Computed values

We ran MACE-MPA-0 (machine-learned potential) on Na3MnCPO7 [P21/m] and found that its mean atomic volume is 12.6 Å^3/atom. When Na3MnCPO7 (P21/m) is measured, the volume is 12.04 Å³/atom (diffraction).